DFT results

Calculations on Ga5Sb3N5As3 in Pm with GGA-PBEsol yield a mean atomic volume of 16.6 Å³/atom. With DD-RSH-CAM, we obtain for TiCaAs2O8 in P-3 a lowest photon energy hν with α ≥ 10 μm⁻¹ of 6.245 eV, a 589 nm reflectivity of 8.805 %, a real part of the complex refractive index at 589 nm of 1.844, an optical constant k at λ = 589 nm of 0.000, a real part of the complex refractive index at 193 nm of 2.594 and an optical constant k at λ = 193 nm of 0.241. Calculations on AlB2-type CrB2 in P6/mmm (+3% equibiaxial strain in (0001), other strain components zero) with PET-OMat-S (machine-learned potential) yield a frequency of the lowest Γ-point optical mode (negative values denote imaginary frequencies) of 386.5 cm^-1. Calculations on 21H-SiC in P3m1 (+1% isotropic strain within the (0001) plane) with HSE yield a mean atomic volume of 10.5 Å³/atom. In experiments on unstrained SiC (24-layer polytype, R3m), the volume is 10.37 Å³/atom (diffraction). With LDA, we obtain for C40 TiSi2 in P6222 (1.5 GPa) an average DOS within approximately ±0.2 eV of the Fermi level of 0.394 states/eV per atom. With LDA, we obtain for AgGe2P3 in Imm2 a mean atomic volume of 20.1 Å³/atom. Calculations on Pt3HfSe6Te2 in P3m1 with LDA (remark: doubtful: it includes the strain energy of another functional's geometry) yield a formation enthalpy of -0.57 eV/atom. Calculations on C10H7Cl2NO3S in P-1 with HSE06+D3 yield a D_calc of 1.627 g/cm3, a nearest-neighbor distance averaged over all atoms of 1.254 Å, a length of lattice vector a of 4.735 Å, a lattice parameter b of 7.181 Å, a unit-cell parameter c of 18.32 Å and a mean distance between the Cl site and its first-shell neighbors of 1.679 Å. With GGA-PBEsol, we obtain for Ag2CaSi2 in I4/mmm an average DOS within approximately ±0.2 eV of the Fermi level of 0.272 states/eV per atom. Calculations on Al3InNSb3 in Pmm2 with LDA yield an average DOS within approximately ±0.2 eV of the Fermi level of 0.170 states/eV per atom. With HSE, we obtain for CsHTe in P21/m a theoretical smallest direct gap of 3.388 eV. Calculations on TiAg2F6 in P-31m with HSE yield a theoretical band-gap energy of 4.38 eV. With PET-OMat-S+D3(BJ) (machine-learned potential), we obtain for famatinite-type In0.75Ga0.25As in I-42m a compression modulus of 55 GPa. With GGA-PBEsol, we obtain for NaKFrAs in P-3m1 a mean atomic volume of 39.1 Å³/atom. With r2SCAN+D3(BJ), we obtain for C8H20AuF6N4P in C2/m (4 GPa) (remark: doubtful) a m_e* of 1.56 m₀. Calculations on MgAg2Cl2Br2 in Cmmm with HSE yield a mean atomic volume of 25.4 Å³/atom. With PET-OMAD-S (machine-learned potential), we obtain for ZnLiSeH in R-3m (remark: without LO-TO splitting) a highest Γ-point phonon frequency of 1649 cm^-1. Calculations on La3Cu in Pnma with r²SCAN yield a mean atomic volume of 31.5 Å³/atom. Calculations on InK2H5 in P4/mmm with LDA yield a mean atomic volume of 15.9 Å³/atom. With vdW-DF, we obtain for MoNb2Se4Te2 in P3m1 an average DOS within approximately ±0.2 eV of the Fermi level of 0.831 states/eV per atom. With AM05, we obtain for CaZn2Ga in R-3m (remark: doubtful) a Fermi-surface average of v_F of 6.951 10⁵ m/s. Calculations on ordered MnAl0.5Ga0.5 in P4/mmm with SevenNet-l3i5 (machine-learned potential) (remark: without LO-TO splitting) yield a highest Γ-point phonon frequency of 317 cm^-1. Calculations on MnRb3O4 in I-42m (1 GPa) with DD-r2SCANH yield a largest atomic spin magnetic moment of 1.961 μ_B. Calculations on ordered Ni5Sn0.5Si0.5Se2 in Cmmm (-2.4% uniaxial deformation along [001]) with LDA yield an average DOS within approximately ±0.4 eV of the Fermi level of 0.598 states/eV per atom. With GGA-PBEsol, we obtain for Al3InBP5 in Cm a formation enthalpy of -0.34 eV/atom. Calculations on CaAgPb2 in P4/nmm with GGA-PBEsol yield a Hill shear modulus of 15.46 GPa, an E_Hill of 41.84 GPa, an elastic stiffness constant C11 of 70.90 GPa, an elastic stiffness constant C12 of 33.53 GPa, an elastic stiffness constant C13 of 38.12 GPa and an elastic stiffness constant C33 of 65.71 GPa. Calculations on SnRu2Y3 in P4/mmm with r²SCAN (remark: without LO-TO splitting) yield a highest Γ-point phonon frequency of 220 cm^-1. Calculations on Au5Nb in Cmmm (+2% isotropic strain within the (001) plane) with HSE yield a mean atomic volume of 17.7 Å³/atom. With r²SCAN, we obtain for Zn2InPN4 in I-4 a mean atomic volume of 11.6 Å³/atom. With GGA-PBEsol, we obtain for AuLiTi in I4mm (remark: not the ground state) a formation enthalpy of -0.20 eV/atom. Calculations on CdHfO3 in R-3 (at 6 GPa) with GW (G0W0@PBE) yield a theoretical band-gap energy of 4.53 eV. With GGA-PBEsol, we obtain for Al5Pt2Ta in I4/mmm (lattice fixed to that of TaNi2Al5) an elastic stiffness constant C33 of 316.6 GPa, an elastic stiffness constant C44 of 139.7 GPa, a Poisson's ratio (Voigt–Reuss–Hill average) of 0.326, a longitudinal sound velocity v_l (polycrystalline) of 5.806 km/s, a polycrystalline shear wave velocity of 2.950 km/s and an elastic-constant Debye temperature T_D of 411.4 K.